Simulation summary

Task: estimate the GGA-PBEsol result for CuF2 (P42/mnm) (+2.4% biaxial strain in the (001) plane, other dimensions held).
Answer: calculated band gap 0.00 eV

Q: What does PET-MAD-S 1.6+D3(BJ) (machine-learned potential) give for a two-dimensional crystal of SnSSe (remark: without LO-TO splitting)?
A: The ω$_{max}$(Γ) is 336 1/cm.

Task: estimate the GGA-PBEsol result for LiInO2 (P-6m2).
Answer: calculated band gap 0.26 eV
When LiInO2 (I41/amd) is measured, the optical gap is 4.0 eV (from a Tauc plot, at an unstated temperature, by diffuse reflectance, on a powder).

Task: estimate the GGA-PBE result for rock-salt TiC (remark: without LO-TO splitting).
Answer: ω$_{max}$(Γ) 512 1/cm

Task: estimate the GGA-PBEsol result for Mg2SnSiN4 (I-4).
Answer: calculated band gap 2.12 eV

Q: What does SevenNet-l3i5 (machine-learned potential) give for Nb$_2$AlNi (Pmm2) (8 GPa)?
A: The cell volume per atom is 15.1 A^3/atom.

Q: What does GGA-PBE give for Co$_2$NiSn$_2$S$_2$ (C2/m) ((001) in-plane biaxial strain of -1.5%)?
A: The DOS within ~0.2 eV of E$_F$ is 0.649 states/eV per atom, the spin polarisation in the vicinity of the Fermi level is 2.89 %, the largest local spin magnetic moment μ$_{spin}$ is 0.496 μ_B, the strain energy is 3.793 meV per atom and the average in-plane normal stress (+ tensile, − compressive) is -2.182 GPa.

Q: What does GGA-PBE give for PbSi2CGe2 (P3m1)?
A: The cell volume per atom is 21.2 A^3/atom.